DFT results

FeMgO₃ in R-3, No. 148, biaxial ε_∥ = +4.5%, (0001) plane
functional: PBE
a: 5.177 angstrom
cell parameter along the c axis: 13.26 angstrom
density: 4.149 g/cm3
mean nearest-neighbor separation: 1.952 angstrom
shortest O–neighbor distance in the first coordination shell: 1.920 angstrom
distance from O to its farthest first-shell neighbor: 2.229 angstrom

TaRb₃O₈ in I-42m, No. 121
functional: LDA
volume per atom: 15.3 Å³/atom
measured: volume 16.76 Å³/atom (diffraction)

MgLiRbF₄ in P4/mmm, No. 123
functional: WC
CBM effective mass: 0.57 m₀

ordered Hf₀.₇₅Zr₀.₂₅O₂ in I-42m, No. 121
functional: PBEsol
low-frequency dielectric constant: 58.8